DFT results

Task: estimate the AM05 result for B19 TiAu (under biaxial strain of +1% in the (001) plane).
Answer: magnetization M 0.22 Bohr magnetons per atom

Task: estimate the DFT-LDA result for CePtIn3 (I4mm, no. 107).
Answer: magnetization M 0.14 Bohr magnetons per atom

Q: What does r2SCAN meta-GGA give for CaFe2Si2 (I4/mmm, no. 139) (+2% strain along [100], no Poisson relaxation)?
A: The magnetization M is 0.83 Bohr magnetons per atom.

Q: What does LDA (VWN) give for LiNi7 (Fm-3m, no. 225) (using the PtNi7 cell parameters)?
A: The magnetization M is 0.47 Bohr magnetons per atom.

Task: estimate the HSE06 hybrid DFT result for SrCr2C2 (I4/mmm, no. 139) (under biaxial strain of -0.5% in the (001) plane).
Answer: magnetization M 0.97 Bohr magnetons per atom

Q: What does v2-sregTM give for Fr2CuCl5 (P4/mmm, no. 123)?
A: The magnetization M is 0.09 Bohr magnetons per atom.

Q: What does rVV10 give for 1T-chromium ditelluride?
A: The magnetization M is 0.82 Bohr magnetons per atom.
Experiment gives CrTe2 (P-3m1) a saturation moment per atom of 0.7 μB (magnetisation).

Q: What does mTASK give for CaRhP (P63/mmc, no. 194) (using the CaAuP cell parameters)?
A: The magnetization M is 0.02 Bohr magnetons per atom.

Q: What does DFT-LDA give for LiLa2RuO6 (C2/m) (remark: not the ground state)?
A: The magnetization M is 0.30 Bohr magnetons per atom.

Q: What does PBEsol+SOC give for IrWO4 (I41md)?
A: The magnetization M is 0.00 Bohr magnetons per atom.

Q: What does MS-PBEl give for rutile molybdenum(IV) oxide (P42/mnm, no. 136)?
A: The magnetization M is 0.67 Bohr magnetons per atom.

Q: What does WC give for Ca2LaRuO6 (P-1) (on the lattice of Ba2LaRuO6)?
A: The magnetization M is 0.30 Bohr magnetons per atom.

Q: What does PBEsol+SOC give for Mn2PtSn (F-43m, no. 216) (remark: not the ground state)?
A: The magnetization M is 1.85 Bohr magnetons per atom.

Task: estimate the DFT (PBEsol) result for Co2Ni3Ag (P4/mmm, no. 123) (under biaxial strain of +1.5% in the (001) plane).
Answer: magnetization M 0.88 Bohr magnetons per atom

Task: estimate the HSE06 hybrid DFT result for Ta2Mo4CrWN4 (I4mm).
Answer: magnetization M 0.24 Bohr magnetons per atom

Task: estimate the BEEF-vdW result for YMn2Ga2 (I4/mmm, no. 139) (remark: not the ground state).
Answer: magnetization M 1.02 Bohr magnetons per atom

Task: estimate the TASK result for CdNiC2O6 (R-3, no. 148) (under biaxial strain of +2% in the (0001) plane).
Answer: magnetization M 0.20 Bohr magnetons per atom

Q: What does PBEsol+U give for Li2CrO2 (P-3m1, no. 164) (remark: not the ground state)?
A: The magnetization M is 0.60 Bohr magnetons per atom.

Q: What does DFT (PBEsol) give for SrMnGe (P4/nmm, no. 129) (under uniaxial strain of +2% in the [001] direction)?
A: The magnetization M is 0.73 Bohr magnetons per atom.

Q: What does WC give for chromium monocarbide (Fm-3m, no. 225)?
A: The magnetization M is 0.65 Bohr magnetons per atom.

Q: What does r2SCAN meta-GGA give for Mn7S3Te4 (Imm2) (remark: not the ground state)?
A: The magnetization M is 2.50 Bohr magnetons per atom.

Task: estimate the PBEsol+SOC result for Pd2Co3In3 (P-62m, no. 189).
Answer: magnetization M 0.52 Bohr magnetons per atom

Q: What does DFT (PBEsol) give for Ba3Ti2S6 (I4/mmm, no. 139) (under biaxial strain of +1% in the (001) plane)?
A: The magnetization M is 0.04 Bohr magnetons per atom.

Task: estimate the DFT (PBEsol) result for CaVSb2 (R3m, no. 160) (remark: doubtful: it relaxed to a cell whose proportions differ from the given one's by over 8%).
Answer: magnetization M 0.36 Bohr magnetons per atom